Calculated properties

DFT-HSE06 predicts that full-Heusler Co2ScSn (pressurized to 5 GPa) has a theoretical energy gap of 0.00 eV.

M05-2X predicts that AgF6Na (space group R-3, #148) has a theoretical energy gap of 7.27 eV.

DFT-PBEsol predicts that AlGa2N2P (space group P3m1, #156) has a theoretical energy gap of 0.00 eV.

DFT-HSE06 predicts that FeHfInIr (space group F-43m, #216) (-1.2% equibiaxial strain in (110)) (remark: doubtful) has a theoretical energy gap of 0.70 eV.

TPSS gives LuS2Tl (space group R-3m, #166) a theoretical energy gap of 1.21 eV.

HSE03+SOC gives RhW3 (space group Pm-3n, #223) a theoretical energy gap of 0.00 eV.

HSEsol gives GaAl3N4 (space group Amm2) (-1.5% biaxial strain in the (001) plane) a theoretical energy gap of 4.22 eV. In experiments on Al0.75Ga0.25N (alloy, wurtzite, P63mc), the band gap is 5.25 eV (film, 300 K, deep-UV photoluminescence).

WC gives LaCuGa2Al4 (space group P4/mmm) (on the lattice of LaAuGa2Al4) a theoretical energy gap of 0.00 eV.

DFT-HSE06 gives Ba2O9V3 (space group P2_1, #4) (ε_[001] = +2.25%, uniaxial) a theoretical energy gap of 2.82 eV.

DFT-HSE06 gives AgAu6Li (space group Cmmm, #65) a theoretical energy gap of 0.00 eV.

HISS predicts that AgAuN4Te2 (space group P-1, #2) has a theoretical energy gap of 0.70 eV.

DFT-HSE06 predicts that AsF4Tl (space group C2, #5) has a theoretical energy gap of 5.69 eV.

DFT-HSE06 predicts that FK2O2Ru (space group P-3m1, #164) (remark: doubtful) has a theoretical energy gap of 1.33 eV.

optB86b-vdW predicts that C2Ge3Pb5 (space group Cm, #8) has a theoretical energy gap of 0.00 eV.

CAM-B3LYP predicts that In7As5Sb2 (space group I-4m2) (remark: doubtful: the k-mesh, or the interpolation on it, may be too coarse) has a theoretical energy gap of 3.35 eV.

DFT-HSE06 predicts that Ag2MgSiTe4 (space group I-4, #82) has a theoretical energy gap of 1.80 eV.

HSEsol predicts that Al4Ru (space group P-6m2, #187) (in the AgAl4 lattice) has a theoretical energy gap of 0.00 eV.

TPSSh gives AlAs2B (space group P-4m2, #115) (+1.6% strain along the [001] axis, no transverse cell relaxation) a theoretical energy gap of 1.22 eV.

DFT-r2SCAN gives Sn3Ge3Se2Te4 (space group Cm) a theoretical energy gap of 0.40 eV.

DFT-HSE06 gives Hg3SeTe2 (space group I-4m2) (-1.5% uniaxial strain along [100]) a theoretical energy gap of 0.00 eV.

DFT-HSE06 gives AlAsInP (space group Pmm2, #25) a theoretical energy gap of 1.83 eV.

rev-vdW-DF2 gives Cu3Ni2 (space group C2/m) a theoretical energy gap of 0.00 eV.

HSE06+D3 predicts that HfI2Se2 (space group C2/m, #12) has a theoretical energy gap of 2.15 eV.

DFT-HSE06 predicts that Nb4N2SnS (space group P-6m2) (on the lattice of Nb4B2SnS) has a theoretical energy gap of 0.00 eV.

TASK predicts that 2H-SeZn has a theoretical energy gap of 2.95 eV. As measured, SeZn (P63mc) has a band gap of 2.8 eV (wurtzite, 0 K, direct).

MS1 gives InGaN2 (space group I-42d) a theoretical energy gap of 0.53 eV. Experiment gives In0.5Ga0.5N (alloy, wurtzite, P63mc) a band gap of 1.75 eV (film, 295 K, optical absorption).

HISS predicts that C2NbTiW2 (space group Pm, #6) has a theoretical energy gap of 0.00 eV.

DFT-HSE06 predicts that Cu2O2Sr (space group I4_1/amd, #141) (+1.6% strain along the [110] axis, no transverse cell relaxation) has a theoretical energy gap of 3.19 eV. Experiment gives Cu2O2Sr (I41/amd) a band gap of 3.2 eV (p-type).

DFT-HSE06 predicts that CaCd2La (space group Fm-3m, #225) (in the CaLaRh2 lattice) has a theoretical energy gap of 0.00 eV.

DFT-PBEsol predicts that CsLiMgS2 (space group I-4m2) has a theoretical energy gap of 3.21 eV.

DFT (LDA) gives S2Sc2Te (space group Immm, #71) (+4.5% equibiaxial strain in (100)) a theoretical energy gap of 0.22 eV.

PBE0 gives Al2Bi3Ga2P (space group P3m1, #156) (remark: doubtful: the k-mesh, or the interpolation on it, may be too coarse) a theoretical energy gap of 0.46 eV.